Task: estimate the r²SCAN result for Sn2ZnNa6 in No. 12.
Answer: minimum first-shell distance around Zn 2.561 Å and distance from Zn to its farthest first-shell neighbor 2.561 Å

Q: What does PBE+D3(BJ) give for ordered W0.75Mo0.25Se2 in No. 25 (+2% (010) biaxial strain)?
A: The computed minimum vertical band gap is 1.159 eV.

Task: estimate the WC result for rammelsbergite (nickel diarsenide) (+1.6% biaxial strain parallel to (001), zero out-of-plane strain).
Answer: electronic DOS in a window of about ±0.2 eV centered on the Fermi energy 0.423 states/eV per atom, total energy per atom referenced to zero strain 7.423 meV atom⁻¹ and mean in-plane stress (negative in compression) 4.306 GPa

Q: What does SCAN give for TlNa3F6 in No. 225?
A: The CBM effective mass is 0.64 m_0.

Q: What does PBEsol give for ordered Cd0.5Zn0.5S in No. 8 (under uniaxial strain of +1% in the [001] direction)?
A: The hole conductivity effective mass (directional harmonic mean) is 0.320 m_0, the total energy per atom referenced to zero strain is 0.438 meV atom⁻¹ and the σ (uniaxial, tension positive) is 0.713 GPa.

Task: estimate the SCAN result for full-Heusler NaLi2Sb in No. 225.
Answer: atomic volume 19.6 Å^3/atom

Task: estimate the PET-OMat-S (machine-learned potential) result for ordered Ge0.25Si0.75 in No. 11 (at a pressure of 1.5 GPa) (remark: without LO-TO splitting).
Answer: ω_max(Γ) 502 cm^-1
Experiment gives Ge0.25Si0.75 (diamond-type random alloy, Fd-3m) a highest zone-centre phonon of 502 cm⁻¹ (film, 300 K, Raman scattering).

Task: estimate the r²SCAN result for TiMnGa2 in Cmmm.
Answer: electronic DOS in a window of about ±0.2 eV centered on the Fermi energy 0.551 states/eV per atom, near-E_F spin polarization 8.61 % and largest on-site spin moment 3.195 Bohr magnetons

Q: What does PBE+U give for VAgCs2O4 in No. 36?
A: The formation enthalpy is -1.95 eV per atom.

Task: estimate the SevenNet-l3i5 (machine-learned potential) result for YSi2TaO8 in No. 119.
Answer: C44 83.25 GPa, Voigt-Reuss-Hill Poisson ratio ν_VRH 0.310, longitudinal sound speed in the polycrystalline material 7.664 km s⁻¹, transverse wave speed c_T in a polycrystalline solid 4.018 km s⁻¹ and θ_D from elastic constants 595.9 K

Task: estimate the r²SCAN result for B2 AlSc (-1.2% (001) biaxial strain).
Answer: atomic volume 19.1 Å^3/atom

Q: What does PBE give for ordered Ga0.5Al0.5N in No. 8 (-3.6% biaxial strain parallel to (100), zero out-of-plane strain)?
A: The mean distance to the closest neighbouring atom is 1.869 Å, the minimum first-shell distance around N is 1.849 Å and the distance from N to its farthest first-shell neighbor is 1.936 Å.

Task: estimate the PBE result for EuSrHfZrO6 in F-43m (at 4 GPa).
Answer: cell length a 8.240 Å, D_calc 7.187 g/cm³, mean distance to the closest neighbouring atom 2.225 Å, minimum first-shell distance around Zr 2.069 Å, distance from Zr to its farthest first-shell neighbor 2.069 Å and relative volume change -2.357 %

Q: What does HSE03 give for MnLi2O2 in No. 164 (under uniaxial strain of +1.5% in the [0001] direction)?
A: The net spin moment is 1.00 Bohr magnetons per atom.

Q: What does LAK give for Ge2Sn9C in No. 156 (remark: doubtful: it includes the strain energy of another functional's geometry)?
A: The formation enthalpy is 0.51 eV per atom.

Q: What does r²SCAN give for InTi in No. 187 (remark: doubtful)?
A: The formation enthalpy is -0.12 eV per atom.

Task: estimate the PBEsol result for Ti2Co2NiSi4 in P3m1 (-0.75% biaxial strain in the (11-20) plane).
Answer: lattice strain Δd/d_0 of the (11-20) planes 0.794 %

Task: estimate the LDA result for Sn2Ti2S5Te3 in No. 6 (+2.4% (001) biaxial strain).
Answer: computed E_gap 0.00 eV

Q: What does r²SCAN give for LaRbS2 in No. 166 (+2% (0001) biaxial strain)?
A: The atomic volume is 31.6 Å^3/atom.
Measurements on unstrained LaRbS2 (R-3m) find a volume of 30.54 Å³/atom (293 K, diffraction).

Q: What does PW91 give for PtCuCo in No. 194 (in the unit cell of CoCuIn)?
A: The computed E_gap is 0.00 eV.

Task: estimate the PET-OMAD-S (machine-learned potential) result for Zn3Pt3Sb2 in No. 25.
Answer: formation enthalpy -0.17 eV per atom

Q: What does MACE-MPA-0 (machine-learned potential) give for TiCaO2Se in No. 123?
A: The Hill shear modulus is 56.52 GPa, the polycrystalline Young's modulus (Hill) is 142.8 GPa, the C11 is 278.8 GPa, the C12 is 114.4 GPa, the C13 is 23.80 GPa and the C33 is 128.6 GPa.

Task: estimate the SevenNet-0 (machine-learned potential) result for TaNb5C6 in P-6 (+2% biaxial strain in the (0001) plane).
Answer: atomic volume 12.6 Å^3/atom

Q: What does PET-MAD-S 1.6 (machine-learned potential) give for InAl2Bi3 in P3m1?
A: The C44 is 19.41 GPa, the Voigt-Reuss-Hill Poisson ratio ν_VRH is 0.273, the longitudinal sound speed in the polycrystalline material is 3.354 km s⁻¹, the transverse wave speed c_T in a polycrystalline solid is 1.874 km s⁻¹ and the θ_D from elastic constants is 191.3 K.